First-principles data

crystal, symmetry, case, theory, remark, result, measured
tetragonal La₃Si₂, "P4/mbm, no. 127", -, LAK, -, volume 29.4 Å³/atom, -
tetragonal Ca₁₂Al₁₄O₃₃, "I4̄, no. 82", -, DFT-LDA, the highest polar mode's, TO phonon at Γ 937 cm⁻¹, -
cristobalite-type BPO₄, -, geometry from r2SCAN plus rVV10 nonlocal correlation, r²SCAN, -, electronic permittivity 2.56, "electronic permittivity 2.7 (tetragonal I-4, single crystal, in the basal plane, 300 K, FTIR reflectivity)"
C14 HfAl₂, -, -, vdW-DF3-opt2, -, formation energy -0.44 eV/atom, -